Computed values

formula & symmetry & case & method & remark & cell volume per atom [Å³/atom] & experiment \\
\hline
SeO2 & P42/mbc & -2% biaxial strain in the (001) plane & HSE06+D3(BJ) & - & 14 & unstrained SeO2 (P42/mbc): volume = 14.75 Å³/atom (286 K, diffraction) \\
SnPtS$_3$Te & P3m1, No. 156 & - & r2SCAN+D3(BJ) & - & 23 & - \\
Ti$_2$Ru$_3$Ga & P4/mmm, No. 123 & - & revTPSS & - & 14 & - \\
NaO$_2$Cl & C2/c, No. 15 & -0.5% uniaxial deformation along [001] & DFT (r2SCAN) & - & 15 & - \\
LiTaOsPb & F$\bar{4}$3m, No. 216 & - & DFT (r2SCAN) & - & 16 & - \\
Mg$_2$PAs$_3$ & Cmc2$_1$, No. 36 & - & DFT (r2SCAN) & - & 24 & - \\
Zr$_2$AsPTeSe & Cm, No. 8 & - & MACE-MPA-0 (machine-learned potential) & - & 21 & - \\
Hf2ZnIn & P4/mmm & - & rev-vdW-DF2 & - & 20 & - \\
In$_2$Au$_4$AsBi & I4/mmm, No. 139 & - & hybrid DFT (HSE06) & doubtful: it relaxed to a cell whose proportions differ from the given one's by over 8% & 23 & - \\
GaAl$_2$P$_3$ & P3m1, No. 156 & +3% uniaxial deformation along [0001] & DFT (PBEsol) & - & 21 & - \\
Ba$_2$LaTaO$_6$ & R$\bar{3}$, No. 148 & +0.8% uniaxial deformation along [1$\bar{1}$00] & r2SCAN-L & - & 16 & - \\
ScSnSbTe$_4$ & R3m, No. 160 & -2% uniaxial deformation along [0001] & r2SCAN+rVV10 & - & 31 & - \\
Zn$_2$STe & R3m, No. 160 & - & PET-OMat-S (machine-learned potential) & - & 25 & - \\
γ-indium monoselenide & R3m, No. 160 & - & CHGNet 0.3.0+D3(BJ) (machine-learned potential) & - & 29 & - \\
CsRbKP & F$\bar{4}$3m, No. 216 & - & r2SCAN+D3(BJ) & - & 34 & - \\
Li4CuBr5 & R3m & - & r2SCAN+D4 & - & 24 & - \\
orthorhombic tungsten phosphide & - & (010) biaxial strain, ε = +1% & r2SCAN-L & - & 15 & unstrained WP (Pnma): volume = 14.39 Å³/atom (diffraction) \\
La2PtCuC & P4/mmm & - & r2SCAN+rVV10 & - & 22 & - \\
In3Al2N3P2 & Cm & - & hybrid DFT (HSE06) & - & 17 & - \\
LaZnSi & P-6m2 & +2% biaxial strain in the (0001) plane & DFT (LDA) & - & 22 & - \\
FeGa2 & Pmmm & - & BLYP & - & 17 & - \\
Al$_2$S$_2$Se & I4$_1$md, No. 109 & - & PET-OMAD-S (machine-learned potential) & - & 24 & - \\
ZrNbN2 & P4/mmm & - & DFT (r2SCAN) & - & 11 & - \\
VS (vanadium monosulfide) & Pnma, No. 62 & (001) biaxial strain, ε = -1% & hybrid DFT (HSE06) & - & 13 & unstrained VS (Pnma): volume = 14.11 Å³/atom (diffraction) \\
W3Ir5 & Amm2 & - & MS-PBEl & - & 14 & - \\
SrMgAsBr & P4/nmm, No. 129 & - & optB88-vdW & - & 27 & - \\
ZrTa3Al2C2 & P3m1 & - & DFT (PBEsol) & - & 15 & - \\
Sr$_2$TiO$_3$F$_2$ & P4/nmm, No. 129 & - & SevenNet-l3i5 (machine-learned potential) & - & 15 & - \\
SrCuPF & P4/nmm & - & MS-PBEl & - & 18 & - \\
MnCo$_2$CuN & P4/mmm, No. 123 & - & optPBE-vdW & - & 11 & - \\
LiAgSe & Pmn2$_1$, No. 31 & - & DFT (LDA) & - & 19 & - \\
FeNiP & P$\bar{6}$2m, No. 189 & - & hybrid DFT (HSE06) & doubtful & 12 & - \\